First-principles data

Compound; Space group; System; observed; Functional; Remark; Result
alpha-AlF3; R-3c; -; volume 10.92 Å³/atom (diffraction); PET-MAD-S 1.6 (machine-learned potential); -; volume 10.7 Å^3/atom
trigonal WMoS2Se2; #156; Va_S^{×} defect (next to 3 W), under -1.5% of biaxial strain in the (0001) plane, 24-atom cell; -; rVV10; -; "average outward displacement of the defect's nearest neighbors -0.060 Å; maximum displacement of a host atom from its unrelaxed position 0.071 Å"
trigonal Sn2Si4C3Ge3; #156; Sn_Ge^{×} defect (site 2 of 3), 36-atom cell, from the pure elements; -; DFT-LDA; doubtful: it includes the strain energy of another functional's geometry; energy of formation 0.95 eV
TlAlPAs; P3m1; Sn substituting for As (next to 1 Al and 3 Tl), 25% Sn; -; RPBE; -; calculated electronic gap between occupied and empty levels 0.000 eV
fcc silver(110) surface; -; 8.6 Å film; -; rev-vdW-DF2; -; electronic density of states at the Fermi level N(E_F) 0.320 states/eV per atom
cubic MnGa4; #229; Va_Ga^{×} defect, 30-atom cell, Mn-rich; -; GGA-PBE; -; energy of formation 1.03 eV
trigonal WMoSe3Te; #156; Va_Mo^{×} defect (next to 3 Se and 3 Te), 36-atom cell; -; PBE+D3(BJ); doubtful; "net μ_spin per cell 0.259 Bohr magnetons; largest atomic spin magnetic moment 0.033 Bohr magnetons"
ZrSiC2; P3m1; (11-20) surface, 8.2 Å film; -; GGA-PBE; doubtful: the cells may differ in a second way, such as a distortion that only some of them made, so their differences needn't come from the stated change; electron affinity χ 3.10 eV
WN; P63mc; (10-10) surface, 10.0 Å film; -; DFT-LDA; -; film thickness (nucleus to nucleus) 8.596 Å
InGaSeTe; R3m; under +1% of biaxial strain in the (0001) plane (on the ordered crystal's own axes); -; PBE+D3(BJ); -; "cell length a 4.089 Å; unit-cell parameter c 24.70 Å"
tetragonal Cu4InAu3Sn4; #99; Cd_Au defect (site 3 of 3), 1 in 6; -; PBE+D3(BJ); -; electronic DOS in a window of about ±0.4 eV centered on the Fermi energy 0.340 states/eV per atom
orthorhombic Co2Pd; #71; Ni_Co defect, 25% Ni; -; GGA-PBEsol; -; "electronic DOS in a window of about ±0.4 eV centered on the Fermi energy 1.014 states/eV per atom; electron spin polarization in an energy window around E_F -69.31 %; net μ_spin per cell 6.816 Bohr magnetons; largest atomic spin magnetic moment 1.926 Bohr magnetons"
chalcopyrite zinc tin antimonide(110) surface; -; 6.7 Å film; bulk ZnSnSb2 (chalcopyrite, I-42d): band gap 0.4 eV; revPBE+D3(BJ); -; calculated E_g 0.00 eV
nickel monoaluminide; -; (110)-oriented film, about 14 Å thick; -; GGA-PBEsol; -; electronic DOS in a window of about ±0.2 eV centered on the Fermi energy 0.512 states/eV per atom
AlB2-type vanadium diboride; -; -; density 5.1 g/cm³ (AlB2 type, X-ray density); GGA-PBEsol; -; "density 5.204 g/cm³; mean distance to the closest neighbouring atom 1.911 Å; mean interatomic distance between vanadium and its 12 nearest neighbouring atoms 2.285 Å"
monoclinic Sc4In2Al3GaN10; #8; -; -; SevenNet-l3i5 (machine-learned potential); -; "v_t (polycrystal) 4.038 km/s; θ_D from elastic constants 609.1 K"
monoclinic Ge3STe2; #8; Va_Te^{×} defect (site 2 of 2), 24-atom cell; -; GGA-PBEsol; -; "calculated largest energy gap near the Fermi level 0.382 eV; calculated electronic gap between occupied and empty levels 0.382 eV"
tetragonal gallium antimonide(110) surface; #123; 8.7 Å film; -; PBEsol+D3(BJ); doubtful: it includes the strain energy of another functional's geometry; γ_surf 0.80 J/m^2
TaSiC2; P3m1; -; -; r2SCAN meta-GGA; -; "cell length a 3.224 Å; unit-cell parameter c 10.89 Å"
zinc-blende GaN; F-43m; Ge substituting for Ga, 1 in 16; -; DFT-LDA; doubtful: it includes the strain energy of another functional's geometry; substitution energy E_sub 2.01 eV
B2 CuZn(110) surface; -; 8.2 Å film; -; GGA-PBE; doubtful: it includes the strain energy of another functional's geometry; γ_surf 1.05 J/m^2
trigonal InGa3S4; #156; I_S defect (site 3 of 4), 1 in 16; -; HSE06 hybrid DFT; -; "calculated largest energy gap near the Fermi level 1.450 eV; calculated electronic gap between occupied and empty levels 0.000 eV"
cubic rubidium hexaiodoplatinate(111) surface; #225; 19.3 Å film; -; GGA-PBEsol; -; electron affinity χ 4.97 eV
zinc-blende ZnS; F-43m; (110) surface, 17.1 Å film; electron affinity 3.8 eV ((110) face, photoemission ionisation energy minus band gap); GGA-PBE; -; electron affinity χ 3.63 eV
trigonal vanadium diselenide; #164; As_Se defect, under +1.5% of biaxial strain in the (0001) plane, 1 in 16; -; PBE+D3(BJ); -; substitution energy E_sub 0.96 eV
orthorhombic germanium diselenide; #43; -; -; DFT-LDA; -; volume 27.2 Å^3/atom
tetragonal Mg2CoRhNi4C2; #139; -; -; PET-OMat-S (machine-learned potential); -; formation energy per atom -0.18 eV per atom
AlB2-type HfB2; P6/mmm; -; volume 9.90 Å³/atom (diffraction); r2SCAN meta-GGA; -; volume 9.9 Å^3/atom
hexagonal LiHg3(0001) surface; #194; 4.7 Å film; -; SevenNet-l3i5 (machine-learned potential); -; γ_surf 0.18 J/m^2
MoSi2-type Au2Al; I4/mmm; -; -; GGA-PBE; -; "electronic DOS in a window of about ±0.2 eV centered on the Fermi energy 0.230 states/eV per atom; average band velocity magnitude at E_F 11.87 10⁵ m/s"
monoclinic Sb4Se3Te3(010) surface; #12; 6.2 Å film; bulk Sb2Se1.5Te1.5 (alloy): optical gap 0.09 eV (optical properties); PBE+D3(BJ); -; calculated E_g 0.00 eV
SnPtSSe3; P3m1; -; -; vdW-DF-C09; doubtful: the average over energy may be far from the value at the Fermi level itself, and can even change the other way; electronic DOS in a window of about ±0.4 eV centered on the Fermi energy 0.107 states/eV per atom